Simulation summary

NbVO₄ (I4̄m2), at 5 gigapascals / PBEsol / volume: 11.3 Å³ per atom
PbZnTe2 (R-3m) / RPBE / density of states within about 0.2 eV of the Fermi level: 0.143 states/eV per atom
cubic RbMgF₃ / HSE06@PBE / computed band gap: 9.59 eV
TiSi₂ (I4/mmm) / PBEsol / density of states within about 0.2 eV of the Fermi level: 0.767 states/eV per atom / mean Fermi velocity: 4.340 10⁵ m/s / Drude plasma energy (mean over directions): 5.945 eV / Drude plasma energy (in the basal plane): 6.175 eV / Drude plasma energy (along c): 5.457 eV / resistivity times mean free path, ρλ (mean over directions): 7.335 10⁻¹⁶ Ω m² [experiment: TiSi2 (Fddd): plasma energy 4.2 eV (optical), plasma energy 4.2 eV (Drude fit to optical constants)]